First-principles data

Task: estimate the PBEsol result for monoclinic Mg2HgIn2Pb (space group Pm, no. 6) (-3% biaxial strain in the (010) plane, other dimensions held) (remark: doubtful).
Answer: total energy per atom referenced to zero strain 15.47 meV per atom

Task: estimate the PBEsol result for monoclinic InGaO3 (space group C2/m, no. 12) (+1.6% biaxial strain in the (001) plane, other dimensions held).
Answer: computed band gap Eg 1.34 eV
In experiments on unstrained InGaO3 (β-Ga2O3 type, C2/m), the band gap is 3.3 eV (approximate).

Q: What does PBEsol give for a 2D sheet of WMoO6 (-1% biaxial strain in its plane) (remark: doubtful)?
A: The work function φ is 8.41 eV.

Task: estimate the PET-OMat-S (machine-learned potential) result for NiAs-type PtBi (space group P63/mmc).
Answer: volume per atom 23.6 Å^3/atom
Experiment gives it a volume of 22.13 Å³/atom (diffraction).

Q: What does r2SCAN give for a 2D sheet of SnPtS2Te2 (remark: doubtful)?
A: The electron affinity χ is 4.34 eV.

Q: What does TASK give for hexagonal WMoSe2Te2 (space group P-6m2, no. 187) (+2% uniaxial strain along [11-20])?
A: The computed direct band gap is 0.659 eV.

Q: What does SevenNet-l3i5 (machine-learned potential) give for tetragonal Fe5Co4Pt (space group P4/mmm, no. 123)?
A: The C44 is 133.2 GPa, the Poisson's ratio νH in the Hill approximation is 0.325, the longitudinal sound velocity vl (polycrystalline) is 5.526 km/s, the speed of sound (shear waves, polycrystal) is 2.817 km/s and the elastic Debye temperature θD is 420.6 K.

Q: What does PBEsol give for L11 NiCu (-0.8% uniaxial strain along [1-100])?
A: The volume per atom is 10.7 Å^3/atom.

Task: estimate the MACE-MPA-0+D3(BJ) (machine-learned potential) result for tetragonal Ba3Zr2SnO9 (space group P4/mmm, no. 123).
Answer: Voigt–Reuss–Hill shear modulus 86.79 GPa, Young's modulus (Voigt–Reuss–Hill average) 217.9 GPa, Poisson's ratio νH in the Hill approximation 0.255, longitudinal sound velocity vl (polycrystalline) 6.448 km/s, speed of sound (shear waves, polycrystal) 3.695 km/s and elastic Debye temperature θD 496.4 K

Task: estimate the PBEsol result for TaAs (space group I41md) (-1% biaxial strain in the (001) plane) (remark: without LO-TO splitting).
Answer: highest Γ-point phonon frequency 260 cm⁻¹
When unstrained TaAs (non-centrosymmetric body-centred tetragonal, I41md) is measured, the highest zone-centre phonon is 260.9 cm⁻¹ (single crystal, 300 K, polarized Raman scattering).

Task: estimate the PET-MAD-S 1.6+D3(BJ) (machine-learned potential) result for trigonal Ga3As2P (space group P3m1, no. 156).
Answer: enthalpy of formation -0.46 eV/atom

Task: estimate the GW (G0W0 from LDA) result for tetragonal Sr2H2ClBr (space group P4mm, no. 99) (at 8 GPa).
Answer: computed band gap Eg 5.26 eV

Task: estimate the PBEsol result for ZrWMo (space group Imma) (+0.5% biaxial strain in the (001) plane).
Answer: a 5.344 Å, lattice parameter b 5.391 Å, cell length c 7.509 Å, density 11.39 g/cm^3, nearest-neighbor distance averaged over all atoms 2.818 Å and shortest Mo nearest-neighbour distance 2.670 Å

Q: What does PBE give for tetragonal Pb2SnTiO6 (space group P4/mmm, no. 123)?
A: The orientationally averaged effective hole mass (harmonic average) is 0.469 m₀.

Q: What does r2SCAN give for La2LuAl3O9 (space group Cmmm) (at 1.5 GPa)?
A: The orientationally averaged effective hole mass (harmonic average) is 0.878 m₀.

Task: estimate the LDA result for β1-Cu3Al (space group Fm-3m).
Answer: density of states within about 0.2 eV of the Fermi energy 0.258 states/eV per atom and Fermi velocity averaged over the Fermi surface 11.97 10⁵ m/s